| compound | space group | system | method | remark | result | measured |
|---|---|---|---|---|---|---|
| L21 AlFeCo2 | - | -0.75% uniaxial strain along [111] | DFT (r2SCAN) | - | lattice constant a 5.650 Å; density 7.391 g/cm³; mean distance to the nearest neighbour 2.432 Å; shortest distance from Al to its first shell of neighbours 2.433 Å; longest distance from Al to its first shell of neighbours 2.451 Å; mean transverse strain 0.142 % | unstrained AlFeCo2 (Fm-3m): a = 5.73 Å (polycrystal, X-ray diffraction) |
| Mo2CoB2 | Immm | - | DFT-PBEsol | - | density of states within about 0.2 eV of the Fermi level 0.527 states/eV per atom; Drude plasma energy (mean over directions) 4.101 eV; resistivity times mean free path, ρλ (mean over directions) 10.89 10⁻¹⁶ Ω m² | - |
| cubic Pb2Pt | No. 225 | - | PET-MAD-S 1.6 (machine-learned potential) | without LO-TO splitting | highest zone-center phonon frequency 102 cm-1 | - |
| orthorhombic W5Nb3 | No. 25 | - | N12 | - | volume 16.7 Å³/atom | - |
| SrTe2 | C2/c | - | mBJ | - | calculated band gap 0.43 eV | - |
| trigonal TiSi2Se6 | No. 162 | - | HISS | - | lowest optical phonon at the zone centre (negative if imaginary) 83.39 cm⁻¹ | - |
| tetragonal SnScTe | No. 129 | -1% biaxial strain in the (001) plane | TM | - | density of states within about 0.2 eV of the Fermi level 0.468 states/eV per atom; energy relative to the unstrained cell 2.446 meV/atom; mean in-plane stress, positive in tension -1.535 GPa | - |
| trigonal ReMoS3Te | No. 156 | - | rVV10 | - | density of states within about 0.2 eV of the Fermi level 0.411 states/eV per atom; shear modulus (Hill average) 30.00 GPa; Young's modulus (Hill average) 75.70 GPa; elastic constant C11 165.1 GPa; elastic constant C12 34.33 GPa; elastic constant C13 20.70 GPa | - |
| tetragonal Na4Fr4Te3Se | No. 107 | +1% uniaxial strain along [110] | hybrid DFT (HSE06) | - | lattice constant a 7.522 Å; lattice constant c 17.14 Å; density 4.951 g/cm³; mean distance to the nearest neighbour 3.350 Å; shortest distance from Te to its first shell of neighbours 3.156 Å; longest distance from Te to its first shell of neighbours 3.206 Å | - |
| rhombohedral Al3PtTi2 | No. 166 | - | vdW-DF-cx | - | density of states within about 0.2 eV of the Fermi level 0.964 states/eV per atom | - |
| monoclinic Rh2IrV3 | No. 12 | - | OFR2 | - | volume 13.4 Å³/atom | - |
| Sn6SiGe3 | R3m | - | PBEsol+D3 | doubtful: it includes the strain energy of another functional's geometry | energy of mixing from Sn3Ge2 and Sn3Si2 in the R3m structure -0.471 meV/atom | - |
| Cs2SnH6 | P-3m1 | - | MACE-MPA-0 (machine-learned potential) | - | shear modulus (Hill average) 5.63 GPa; Young's modulus (Hill average) 14.95 GPa; elastic constant C11 28.76 GPa; elastic constant C12 12.17 GPa; elastic constant C13 8.88 GPa; elastic constant C33 17.95 GPa | - |
| orthorhombic AgIrCaBaN | No. 74 | - | rev-vdW-DF2 | doubtful: it includes the strain energy of another functional's geometry | formation energy -0.55 eV/atom | - |
| tetragonal Al3AgFe2 | No. 123 | - | hybrid DFT (HSE06) | - | density of states within about 0.4 eV of the Fermi level 0.286 states/eV per atom; spin polarisation near the Fermi level -41.48 %; largest spin moment on one atom 0.638 μB | - |
| trigonal Ga5InAs6 | No. 157 | -3% uniaxial strain along [11-20] | hybrid DFT (HSE06) | - | mean transverse strain 0.696 % | - |
| BAl3N2As2 | P3m1 | - | HISS | - | calculated band gap 0.00 eV | - |
| orthorhombic ZrHfLa2Ge2 | No. 71 | - | DFT (r2SCAN) | - | lattice constant a 4.249 Å; lattice constant b 4.330 Å; lattice constant c 16.52 Å; density 7.572 g/cm³; mean distance to the nearest neighbour 2.988 Å | - |
| trigonal AlIn5P4As2 | No. 156 | - | TASK | - | hole mass (harmonic mean over directions) 0.232 m_e | - |
| SrAlZn2Ga | Imm2 | - | DFT-PBEsol | - | phonon-limited resistivity at 300 K 12.8 μΩ cm | - |
| tetragonal ordered Cd0.5Zn0.5O | No. 115 | - | r2SCAN+rVV10 | - | formation energy -1.40 eV/atom | - |
| HfPdSi | Pnma | - | hybrid DFT (HSE06) | - | calculated band gap 0.00 eV | - |
| SnS2 | P21/c | - | HSE06+D3(BJ) | - | lowest optical phonon at the zone centre (negative if imaginary) 38.07 cm⁻¹ | - |
| hexagonal InScSe2 | No. 194 | -2% biaxial strain in the (0001) plane | r2SCAN+rVV10 | - | energy relative to the unstrained cell 6.119 meV/atom; mean in-plane stress, positive in tension -2.038 GPa | - |